DFT results

Calculations on Ga4NPAs2 (P-4m2) with BEEF-vdW yield an elastic constant C44 of 57.44 GPa, a VRH Poisson's ratio of 0.240, a Vickers hardness (empirical model) of 7.121 GPa, a vL (polycrystal) of 5.277 km s⁻¹, a transverse wave speed cT in a polycrystalline solid of 3.087 km s⁻¹ and a Debye temperature from elastic constants of 376.3 K.
With MACE-MPA-0 (machine-learned potential), we obtain for SrMnNiAs2 (I-4m2) (remark: doubtful: it relaxed to a cell whose proportions differ from the given one's by over 8%) an elastic constant C44 of 29.13 GPa, a VRH Poisson's ratio of 0.309, a vL (polycrystal) of 3.738 km s⁻¹, a transverse wave speed cT in a polycrystalline solid of 1.965 km s⁻¹ and a Debye temperature from elastic constants of 243.0 K.
With SevenNet-l3i5 (machine-learned potential), we obtain for Ca2SF2 (P-3m1) an elastic constant C44 of 40.72 GPa, a VRH Poisson's ratio of 0.262, a vL (polycrystal) of 6.140 km s⁻¹, a transverse wave speed cT in a polycrystalline solid of 3.487 km s⁻¹ and a Debye temperature from elastic constants of 443.0 K.
With DFT-PBEsol, we obtain for Pb2Sn2SSe3 (P4mm) an elastic constant C44 of 16.58 GPa, a VRH Poisson's ratio of 0.265, a vL (polycrystal) of 3.629 km s⁻¹, a transverse wave speed cT in a polycrystalline solid of 2.051 km s⁻¹ and a Debye temperature from elastic constants of 227.2 K.
Calculations on IrPb (P63/mmc) with PET-MAD-S 1.6 (machine-learned potential) yield an elastic constant C44 of 74.90 GPa, a VRH Poisson's ratio of 0.346, a vL (polycrystal) of 3.451 km s⁻¹, a transverse wave speed cT in a polycrystalline solid of 1.674 km s⁻¹ and a Debye temperature from elastic constants of 202.5 K.
With PET-MAD-S 1.6 (machine-learned potential), we obtain for Zr5Pt3 (P-4m2) an elastic constant C44 of 18.72 GPa, a VRH Poisson's ratio of 0.380, a vL (polycrystal) of 3.945 km s⁻¹, a transverse wave speed cT in a polycrystalline solid of 1.738 km s⁻¹ and a Debye temperature from elastic constants of 218.3 K. In the lab, Zr5Pt3 (P63/mcm) shows a Debye temperature of 190 K (from the heat capacity, on a polycrystal).
With PET-OMat-S (machine-learned potential), we obtain for RuCu8 (I4/mmm) an elastic constant C44 of 86.31 GPa, a VRH Poisson's ratio of 0.355, a vL (polycrystal) of 4.870 km s⁻¹, a transverse wave speed cT in a polycrystalline solid of 2.308 km s⁻¹ and a Debye temperature from elastic constants of 336.3 K.
With MACE-MPA-0 (machine-learned potential), we obtain for Mo2NiCo (P4/mmm) an elastic constant C44 of 128.3 GPa and a VRH Poisson's ratio of 0.331.
Calculations on BaLuCuCoO5 (P4mm) with MACE-MPA-0 (machine-learned potential) yield an elastic constant C44 of 36.73 GPa, a VRH Poisson's ratio of 0.294, a vL (polycrystal) of 4.839 km s⁻¹, a transverse wave speed cT in a polycrystalline solid of 2.614 km s⁻¹ and a Debye temperature from elastic constants of 368.6 K.
Calculations on TiW6Al (P4/mmm) with MACE-MPA-0 (machine-learned potential) yield an elastic constant C44 of 98.87 GPa, a VRH Poisson's ratio of 0.345, a vL (polycrystal) of 5.068 km s⁻¹, a transverse wave speed cT in a polycrystalline solid of 2.463 km s⁻¹ and a Debye temperature from elastic constants of 328.1 K.
With PET-OMat-S (machine-learned potential), we obtain for Zr8FeCoZn2 (I4/mmm) an elastic constant C44 of 31.22 GPa, a VRH Poisson's ratio of 0.356, a vL (polycrystal) of 4.554 km s⁻¹, a transverse wave speed cT in a polycrystalline solid of 2.155 km s⁻¹ and a Debye temperature from elastic constants of 268.7 K.
Calculations on Sr2SnTe3 (P-3m1) with MACE-MPA-0 (machine-learned potential) yield an elastic constant C44 of 29.56 GPa, a VRH Poisson's ratio of 0.256, a vL (polycrystal) of 3.533 km s⁻¹, a transverse wave speed cT in a polycrystalline solid of 2.023 km s⁻¹ and a Debye temperature from elastic constants of 201.7 K.